Computed values

Calculations on orthorhombic GdGaSn2 (Cmcm) with r²SCAN yield a magnetic moment of 0.00 μB/atom.
With AFQMC on cohesion (against r2SCAN+rVV10), we obtain for tetragonal MgCdTe2 (P-4m2) a correction by AFQMC to the cohesive energy of -0.13 eV per atom.
Calculations on a (131)-oriented surface of orthorhombic Fe2Co3Al (Cmmm) with r²SCAN yield a work function of 4.85 eV.
Measurements on BiMnVO5 (P-1) find a band gap of 1.8 eV (powder, diffuse reflectance). With r2SCAN+U, we obtain for BiMnVO5 (P-1) a computed band gap of 2.14 eV.
Calculations on a (11-1)-oriented surface of monoclinic K2Pb2Se3 (C2/c) with r2SCAN+rVV10 yield a surface energy of 0.28 J/m2.
With r²SCAN, we obtain for the (110) surface of Cu2B2Te3S (C2) a surface energy of 0.37 J/m2.
With r²SCAN, we obtain for beta-hafnium molybdate (C2/c) a shear modulus of 48 GPa and a Young's modulus of 126 GPa.
With HSE06, we obtain for rhombohedral PbCdF6 (R-3) a computed band gap of 4.30 eV.
Calculations on triclinic AgCoF6 (P-1) with r2SCAN+U+rVV10 yield a formation energy of -1.62 eV/atom.
Calculations on rhombohedral samarium iron nitride (R-3m) with r²SCAN yield a formation energy of -0.26 eV/atom.
In experiments on ZnS (F-43m), the band gap is 3.6 eV (sphalerite). With GW (G0W0 from HSE06), we obtain for zinc-blende ZnS (F-43m) a computed band gap of 4.04 eV.
Calculations on CsSnSbTe3 (P21/m) (gap: G0W0, wavelength: 589, thickness: 500) with r2SCAN+rVV10 yield a computed Kane energy of the transition across the least direct gap of 0.94 eV.